Computed values

1. SbO$_2$ (I4$_1$/amd): DFT-PBEsol density 5.542 g/cm³, mean distance to the nearest neighbour 2.131 Å, lattice constant a 4.105 Å, lattice constant c 10.94 Å, shortest distance from Sb to another atom 2.131 Å [measured: SbO2 (phase not stated): density = 6.64 g/cm³ (artificial, from specific gravity)]
2. GaBO$_2$S (Ima2), applied [010]–[001] shear of +1.2%: DFT-PBE mean electron mass 0.36 electron masses
3. Mo$_5$W$_3$N$_8$ (C2/m), -1% strain applied along the [001] axis: PET-OMat-S (machine-learned potential) energy relative to the unstrained cell 1.290 meV/atom, uniaxial stress, positive in tension -4.290 GPa
4. MoSiC$_2$ (P6$_3$mc): SCAN density of states within about 0.2 eV of the Fermi level 0.401 states/eV per atom
5. MoS$_2$, nanosheet, uniaxially strained in-plane by +1.5%, normal to a shortest lattice vector: DFT-PBE ionization potential 5.88 eV
6. 27R-SiC (R3m), -0.5% (0001) biaxial strain: DFT-PBEsol volume 10.3 Å³ per atom [measured: unstrained SiC (27-layer polytype, R3m): volume = 10.34 Å³/atom (diffraction)]
7. cubic SnCs$_2$Br$_6$: PBE+D3(BJ) lowest optical phonon at the zone centre (negative if imaginary) 31.86 cm⁻¹
8. ScBN$_2$ (R3m): DFT-PBEsol calculated smallest direct gap 2.559 eV